Zn2SiO4-II, (001)-plane biaxial strain: +0.75%
functional: PET-OMat-S (machine-learned potential)
volume: 11.9 A^3/atom
lab value: unstrained Zn2SiO4 (R-3): volume = 12.42 Å³/atom (diffraction)

TiGe2O6 [C2], +0.75% biaxial strain in the (001) plane
functional: PBE0
calculated E_gap: 6.78 eV